First-principles data

compound & space group & case & functional & remark & result & experiment \\
\hline
Ag2ScInBr6 & R3 & - & r²SCAN & - & density 4.739 g/cm³; mean distance to the nearest neighbour 2.756 Å; lattice constant a 7.198 Å; lattice constant c 20.02 Å; mean distance from the Ag site to its 6 nearest neighbours 2.901 Å & - \\
WCu2Ni & P4/mmm, #123 & - & PBEsol+SOC & - & calculated band gap 0.00 eV & - \\
HfZrO4 & I41/a, #88 & - & r²SCAN & - & energy of formation -3.83 eV/atom & - \\
α-HgS & - & (11-20) in-plane biaxial strain of +1.6% & r2SCAN+D3(BJ) & without LO-TO splitting & top optical phonon 346 cm-1 & unstrained HgS (P3121): highest zone-centre phonon 342 cm⁻¹ (Raman and infrared spectroscopy) \\
TiMoAu & P4/nmm, #129 & at the lattice parameters of TiNbAu & HISS+SOC & - & density of states within about 0.2 eV of the Fermi level 0.380 states/eV per atom & - \\
CuScTe2 & I-42d, #122 & - & LDA & - & calculated smallest direct gap 1.141 eV & - \\
defect chalcopyrite CdIn2Te4 & I-4, #82 & at a pressure of 3 GPa & r²SCAN & without LO-TO splitting & top optical phonon 190 cm-1 & CdIn2Te4 (I-42m) at ambient pressure: highest zone-centre phonon 169 cm⁻¹ (infrared reflectivity) \\
La2CoNiSe6 & R-3, #148 & - & PBEsol & - & density of states within about 0.4 eV of the Fermi level 0.624 states/eV per atom & - \\
Co8N & Fm-3m, #225 & - & HSE06 & - & calculated band gap 0.00 eV & - \\
Zr2Au2GaAl & P-6m2 & - & MACE-MPA-0 (machine-learned potential) & - & energy of formation -0.61 eV/atom & - \\
CaInMnF6 & P312 & - & SevenNet-l3i5 (machine-learned potential) & doubtful: it relaxed to a cell whose proportions differ from the given one's by over 8% & lowest optical phonon at the zone centre (negative if imaginary) 61.26 cm⁻¹ & - \\
B2PAs & Pmc21, #26 & +2.4% biaxial strain in (001), no Poisson relaxation & HSE06 & - & mean distance to the nearest neighbour 2.017 Å; shortest distance from As to its first shell of neighbours 2.081 Å; longest distance from As to its first shell of neighbours 2.105 Å & - \\
Cs2K3NaH4F2 & C2, #5 & - & HSE06 & - & calculated band gap 4.21 eV & - \\
LuCuSi & P63mc, #186 & +3% biaxial strain in (0001), no Poisson relaxation & mTASK & - & density of states within about 0.2 eV of the Fermi level 0.117 states/eV per atom & - \\
Zr4Fe2Ni2Bi3Sb & C2, #5 & - & HSE06 & without LO-TO splitting & top optical phonon 260 cm-1 & - \\
MgHg2ZnTe4 & P-4m2 & on the lattice of CdHg2ZnTe4 & PET-OMat-S (machine-learned potential) & - & lowest optical phonon at the zone centre (negative if imaginary) 23.88 cm⁻¹ & - \\
TaHfS3Se & P3m1 & - & r2SCAN+rVV10 & - & density of states within about 0.2 eV of the Fermi level 0.394 states/eV per atom & - \\
BaHBrCl & Pm & -1% biaxial strain in the (001) plane & PBEsol & without LO-TO splitting & top optical phonon 4127 cm-1 & - \\
VGeSi & I4mm, #107 & at the lattice parameters of WGeSi & rev-vdW-DF2 & - & calculated band gap 0.00 eV & - \\
FrRbAg2Te2 & P-3m1, #164 & shear strain of +3.38% between the [11-20] and [1-100] directions & mTASK & - & calculated smallest direct gap 1.538 eV & - \\
La2LiZnSi2 & P-6m2 & - & HSE06 & doubtful: it includes the strain energy of another functional's geometry & energy of formation -0.64 eV/atom & - \\
IrPdCuGa & F-43m, #216 & +2% biaxial strain in (001), no Poisson relaxation & r²SCAN & - & mean distance to the nearest neighbour 2.630 Å; shortest distance from Cu to its first shell of neighbours 2.630 Å; longest distance from Cu to its first shell of neighbours 2.630 Å & - \\
YNiGe & P63/mmc, #194 & - & PET-OMat-S (machine-learned potential) & without LO-TO splitting & top optical phonon 231 cm-1 & - \\
HfTiSe4 & C2/m, #12 & - & LDA & doubtful: it includes the strain energy of another functional's geometry & energy of formation -1.20 eV/atom & - \\